Simulation summary

[r²SCAN+rVV10] Al4Co5Ge in #123, +0.5% strain applied along the [001] axis: density of states within about 0.2 eV of the Fermi level = 0.352 states/eV per atom, spin polarisation near the Fermi level = 54.20 %, largest spin moment on one atom = 0.781 μB
[PET-OMAD-S (machine-learned potential)] Hg2S3TeZn2 in #156: volume = 24.0 Å³ per atom
[DFT (PBEsol)] AlCaPt2Ti in #119: bulk modulus = 119 GPa
[DFT (PBEsol)] Mo6V in #166: volume = 15.0 Å³ per atom
[OFR2] BeSSeTeZn2 in #8: volume = 21.2 Å³ per atom
[mBEEF] Hf2MoPt in #123: density of states within about 0.4 eV of the Fermi level = 0.599 states/eV per atom
[HSE06+BSE] LiCl in F-43m: binding energy of the lowest direct exciton = 1.091 eV, energy of the lowest bright exciton = 6.289 eV, refractive index at 589 nm with excitons = 1.759 [experimental value: LiCl (Fm-3m): refractive index 1.662 (at 589.3 nm, immersion method)]
[SevenNet-l3i5 (machine-learned potential)] TiAs in P63/mmc, +1.5% uniaxial strain along [11-20]: energy relative to the unstrained cell = 0.976 meV/atom, uniaxial stress, positive in tension = 1.160 GPa
[HSE12] ZnMoPt6 in P4/mmm, on the lattice of MgMoPt6: density of states within about 0.2 eV of the Fermi level = 0.389 states/eV per atom
[DFT (r2SCAN)] SrMgAu2Sn2 in P-3m1: formation energy = -0.57 eV per atom
[DFT (r2SCAN)] Cr2V3W7 in #71, (100) plane strained biaxially by +3.6%: density of states within about 0.4 eV of the Fermi level = 0.531 states/eV per atom, energy relative to the unstrained cell = 45.86 meV/atom, mean in-plane stress, positive in tension = 12.92 GPa
[DFT (PBEsol)] Mo2O8PbSn in #4: mean electronic relative permittivity = 4.582, long-wavelength refractive index (mean over directions) = 2.140
[PBEsol+SOC] MnNi3Ga2 in P-3m1, +0.75% biaxial strain in the (0001) plane: net magnetic moment = 0.66 μB per atom
[DFT (r2SCAN)] IrPb in #194: lattice constant a = 4.141 Å, lattice constant c = 5.661 Å, density = 15.78 g/cm³, mean distance to the nearest neighbour = 2.778 Å, mean distance from Pb to its 6 nearest neighbours = 2.778 Å [experimental value: a = 3.99, c = 5.56 Å (B8)]
[DFT (r2SCAN)] Mg3GaO in Pm-3m: density of states within about 0.2 eV of the Fermi level = 0.262 states/eV per atom, Drude plasma energy (mean over directions) = 6.012 eV, resistivity times mean free path, ρλ (mean over directions) = 12.68 10⁻¹⁶ Ω m²
[DFT (r2SCAN)] Ag3LiSSe3Ti in #160 (remark: doubtful: the cell and its end members may not have kept one structure): energy of mixing from LiAg3TiSe4 and LiAg3TiS4 in the P-43m structure = -0.809 meV/atom
[HISS] AlIn4P4Sb in P1: bulk modulus = 73 GPa
[HISS+SOC] Cu3Ir in #187: density of states within about 0.2 eV of the Fermi level = 0.378 states/eV per atom
[DFT (PBEsol)] AsCrOSi in #129: volume = 17.2 Å³ per atom
[SCAN] CsCl-type InLa in #221: calculated band gap = 0.00 eV
[DFT (PBEsol)] Au3GeS4 in #121: calculated band gap = 0.00 eV
[revM11] half-Heusler HfPdSn, (111) plane strained biaxially by -2.4%: calculated band gap = 4.06 eV
[DFT (r2SCAN)] ordered Ga0.5Al0.5N in #123, (100) plane strained biaxially by +1%: volume = 9.0 Å³ per atom
[rVV10] Ga2GeO6Zn in #164: elastic constant C44 = 27.06 GPa, Poisson's ratio (Hill average) = 0.284
[PBE0] GeO8Zr3 in #215, at the lattice parameters of Zr3SnO8: calculated band gap = 6.28 eV
[r²SCAN+SOC] InPtRhZr in #119: volume = 17.3 Å³ per atom
[DFT (PBEsol)] Al6CoGa2 in #189: formation energy = -0.18 eV per atom
[hybrid DFT (HSE06)] NiS4W in #13 (remark: without LO-TO splitting): highest zone-center phonon frequency = 437 cm⁻¹
[DFT (PBEsol)] Zn3STe2 in P3m1: hole mass (harmonic mean over directions) = 0.188 m_e, shear modulus (Hill average) = 25.82 GPa, Young's modulus (Hill average) = 67.16 GPa, elastic constant C11 = 94.81 GPa, elastic constant C12 = 37.40 GPa
[DFT (r2SCAN)] Co3IrSc6Sn2 in #107 (remark: doubtful: it relaxed to a cell whose proportions differ from the given one's by over 8%): volume = 18.2 Å³ per atom
[r²SCAN+D3(BJ)] F4Ta in #139, (001) plane strained biaxially by -3%: lowest optical phonon at the zone centre (negative if imaginary) = 115.8 cm⁻¹
[r²SCAN+rVV10+SOC] ordered Sn0.25Ge0.75 in #122: density of states within about 0.2 eV of the Fermi level = 0.007 states/eV per atom